Calculated properties

MnCoNi6 in C2/m, neutral O interstitial, 32-atom cell, from the pure elements / GGA-PBEsol / formation energy -0.42 eV
CoAs₂O₆ in P3̄1m, #162, (112̄0) facet, 4.8 Å thick film / GGA-PBEsol (remark: not the ground state) / magnetic moment 0.33 μB/atom
CdNiF₄, slab model of the (010) surface, ~10 Å slab cut parallel to {110} of the tetragonal parent structure, with H occupying the outermost F sites / HSE06 / largest spin moment on one atom 1.794 μB
Ca₂CdI₆ in P3̄1m, #162, neutral Ca vacancy (V_Ca), 27-site supercell, all Δμ = 0 relative to the elemental phases / r2SCAN+D3(BJ)-ATM (remark: doubtful: it includes the strain energy of another functional's geometry) / formation energy 7.15 eV
In₂GaTe₂Se in I4mm, #107 / SevenNet-0 (machine-learned potential) / formation energy -0.31 eV/atom
Pd3In in Pm-3m, Ge substituting for In, 1 in 8 / HSE12 / density of states within about 0.4 eV of the Fermi level 0.419 states/eV per atom
NbPd₃ in P6₃/mmc, #194 / LDA / volume 14.7 Å³/atom [experimental value: NbPd3 (I4/mmm): volume 15.01 Å³/atom (diffraction)]
Fe₂Mo in P6₃/mmc, #194, (101̄0) facet, 8.0 Å thick film / PBEsol+DMFT / calculated band gap 0.00 eV